DFT results

Calculations on CsTmO2 (R-3m) with HSE06 yield an average volume per atom of 18.0 Å³/atom.
Calculations on ordered Mg0.75Zn0.25Se (#215) with PBEsol yield an average volume per atom of 25.2 Å³/atom.
With HSE06, we obtain for Mg3Cd3SeSTe4 (#8) (1 + 1 superlattice) an average volume per atom of 31.2 Å³/atom.
Calculations on WN2 (P-6m2) with SCAN yield an average volume per atom of 9.5 Å³/atom. In experiments on WN2 (R-3m), the volume is 13.18 Å³/atom (diffraction).
Calculations on YGaGe (#10) (1 + 1 superlattice) with r2SCAN yield an average volume per atom of 21.9 Å³/atom.
With LDA, we obtain for ordered Zn0.5Cd0.5SbP (#6) (1 + 1 superlattice) an average volume per atom of 21.1 Å³/atom.
With r²SCAN+SOC, we obtain for alpha-Ta2C (P-3m1) an average volume per atom of 13.8 Å³/atom. Experimentally, it has a volume of 13.77 Å³/atom (293 K, diffraction).
Calculations on Cr2TiTe4 (C2/m) with PBEsol yield an average volume per atom of 23.1 Å³/atom.